First-principles data

[MACE-MPA-0 (machine-learned potential)] hexagonal hafnium niobium nitride HfNb₃N₄ (P6̄m2, #187): G_VRH = 178.6 GPa, VRH-averaged elastic modulus E = 455.7 GPa, single-crystal elastic constant C11 = 580.0 GPa, single-crystal elastic constant C12 = 194.7 GPa, single-crystal elastic constant C13 = 239.0 GPa, single-crystal elastic constant C33 = 544.7 GPa
[DFT-PBEsol] TaAsCl, isolated sheet (remark: without LO-TO splitting): highest phonon wavenumber at q = 0 (without LO–TO splitting) = 311 cm-1
[RPBE] monoclinic ordered SnSe₀.₅Te₁.₅ (Pm, #6) (remark: doubtful: it includes the strain energy of another functional's geometry): formation energy from the elements = -0.14 eV/atom
[GLLB-SC] tetragonal strontium titanium oxide, +0.75% (001) biaxial strain: theoretical band-gap energy = 3.96 eV; vs measured: SrTiO3 (perovskite, I4/mcm): band gap = 3.25 eV (single crystal, 8 K, time-gated photoluminescence)
[LAK] fluorite titania: theoretical smallest direct gap = 2.355 eV; vs measured: TiO2 (anatase, I41/amd): smallest direct gap = 3.5 eV
[PBE+D3(BJ)] rhombohedral MoSTe (R3m, #160), +1.5% (0001) biaxial strain: atomic volume = 20.7 Å³ per atom
[HSEsol] trigonal PdPtAsI (P3m1, #156): theoretical band-gap energy = 0.00 eV
[DFT (LDA)] beta-tin(II) sulfide, -1.2% strain applied along the [001] axis: atomic volume = 22.6 Å³ per atom; vs measured: unstrained SnS (Pnma): volume = 24.54 Å³/atom (diffraction)
[DFT-r2SCAN] calcite-type gallium orthoborate (R3̄c, #167): theoretical smallest direct gap = 4.986 eV
[MACE-MPA-0 (machine-learned potential)] monoclinic CoCu intermetallic (C2/m, #12): atomic volume = 11.5 Å³ per atom
[Stillinger-Weber (force field)] rhombohedral Cd₃ZnS₃Se (R3m, #160), +1.6% (101̄0) biaxial strain: lowest zone-center optical phonon frequency (negative if imaginary) = 117.6 cm-1
[PET-OMat-S (machine-learned potential)] monoclinic hafnium titanium nitride HfTi₅N₆ (P2/m, #10), -2.4% (001) biaxial strain: atomic volume = 9.7 Å³ per atom
[DFT-PBE] trigonal Hg₄S₂SeTe (P3m1, #156), -1% (112̄0) biaxial strain: atomic volume = 30.1 Å³ per atom
[DFT-PBEsol] cubic ordered GaSb₀.₇₅As₀.₂₅ (P4̄3m, #215), +1% strain applied along the [001] axis: near-Fermi-level density of states (DOS, window half-width ≈ 0.2 eV) = 0.021 states/eV per atom, strain energy per atom = 0.455 meV per atom, tension-positive uniaxial stress = 0.605 GPa
[DFT-PBE] tetragonal yttrium indium gallium nitride YIn₂GaN₄ (I4/mmm, #139): formation energy from the elements = -0.20 eV/atom
[MACE-MPA-0 (machine-learned potential)] monoclinic Pd₂HgAg intermetallic (C2/m, #12), -2% (010) biaxial strain: atomic volume = 17.1 Å³ per atom
[GW (G₀W₀@PBE)] cubic perovskite yttrium monoaluminate: theoretical band-gap energy = 4.59 eV
[rev-vdW-DF2] tetragonal tin cadmium oxide SnCdO₂ (P4/nmm, #129): crystal density = 6.640 g/cc, average distance from each atom to its closest neighbor = 2.241 Å, a = 4.053 Å, unit-cell parameter c = 8.011 Å, average of the 4 shortest interatomic distances from the Cd site = 2.223 Å
[optB86b-vdW] monoclinic ordered Ge₁.₅Si₁.₅N₄ (Cc, #9), +2% (100) biaxial strain: electron band mass = 0.36 m_0
[PBEsol+D3(BJ)] monoclinic ordered Cd₀.₅Zn₀.₅Cl₂ (C2/m, #12), [010], [001] shear strain component = +4.5%: strain energy per atom = 3.132 meV per atom, tangential stress = 1.048 GPa
[revPBE] BiNbS₂Se₂, isolated sheet: E_vac − E_VBM = 5.68 eV
[DFT (LDA)] orthorhombic copper tin antimonide CuSn₈Sb (C222, #21), at the lattice parameters of AuSn₈Sb (remark: doubtful): near-Fermi-level density of states (DOS, window half-width ≈ 0.2 eV) = 0.542 states/eV per atom
[EAM (force field)] orthorhombic PtAl₇ intermetallic (Pmmm, #47): lowest zone-center optical phonon frequency (negative if imaginary) = 62.30 cm-1
[DFT (LDA)] ordered Sb₂S₁.₅Se₁.₅, isolated sheet, +1% equibiaxial in-plane strain (remark: doubtful): conduction band minimum below the vacuum level = 4.74 eV
[DFT-PBE] hexagonal close-packed aluminium: lowest zone-center optical phonon frequency (negative if imaginary) = 132.7 cm-1
[PET-MAD-S 1.6 (machine-learned potential)] PbNbCSn (R3m) (remark: doubtful: it includes the strain energy of another functional's geometry): formation energy from the elements = 0.29 eV/atom
[GLLB-SC] monoclinic LiNbO₃ (LN) (C2/m, #12), +1% (001) biaxial strain: theoretical smallest direct gap = 6.171 eV; vs measured: unstrained LiNbO3 (R3c): smallest direct gap = 3.8 eV (single crystal, optical absorption)
[PBE+D3(BJ)] CdI2 (R3m): atomic volume = 35.5 Å³ per atom; vs measured: volume = 35.47 Å³/atom (diffraction)
[SevenNet-l3i5+D3(BJ) (machine-learned potential)] tetragonal barium calcium titanium oxide BaCaTi₂O₆ (P4/mmm, #123): atomic volume = 12.2 Å³ per atom
[DFT-PBE] hexagonal iron tin carbide Fe₆Sn₄C (P6₃/mmc, #194): net spin moment = 0.00 μ_B/atom
[DFT (LDA)] Mn2Al2PbSi (P4mm), spins ferromagnetic: net spin moment = 0.45 μ_B/atom
[DFT-PBEsol] α-cristobalite-like carbon dioxide: a = 4.029 Å, unit-cell parameter c = 5.596 Å, crystal density = 3.219 g/cc, average distance from each atom to its closest neighbor = 1.374 Å, shortest center-to-vertex distance in the O coordination polyhedron = 1.374 Å, maximum distance from O to its first-shell neighbors = 1.417 Å; vs measured: CO2 (dry ice, Pa-3): density = 1560 kg/m³